Calculated properties

At the DFT-PBEsol level, ordered Sn0.5Si0.25Ge0.25O2 (space group #71) (remark: doubtful: it includes the strain energy of another functional's geometry) shows a formation energy of -1.83 eV atom⁻¹.
According to DFT-PBEsol, BaCd2PAs (space group P4mm) has a formation energy of -0.48 eV atom⁻¹.
According to DFT-PBEsol, ScLuO3 (space group P3m1) has a formation energy of -3.65 eV atom⁻¹.
At the DFT-PBE level, Ni4Sc2Si7Zr2 (space group #139) shows a formation energy of -0.77 eV atom⁻¹.
Experimentally, BaO3Zr (Pm-3m) has a formation enthalpy of -1780 kJ/mol (298 K, Barin's thermochemical tables). At the MACE-MPA-0 (machine-learned potential) level, cubic BaO3Zr (started as Amm2) shows a formation energy of -3.38 eV atom⁻¹.
According to PET-OMat-S (machine-learned potential), CoNNi3 (space group #160) has a formation energy of 0.22 eV atom⁻¹.
According to DFT-PBEsol, Zr3SiO8 (space group P-4m2) has a formation energy of -3.07 eV atom⁻¹.
According to DFT-PBE, CCsPTi2 (space group #99) (remark: doubtful: it includes the strain energy of another functional's geometry) has a formation energy of -0.44 eV atom⁻¹.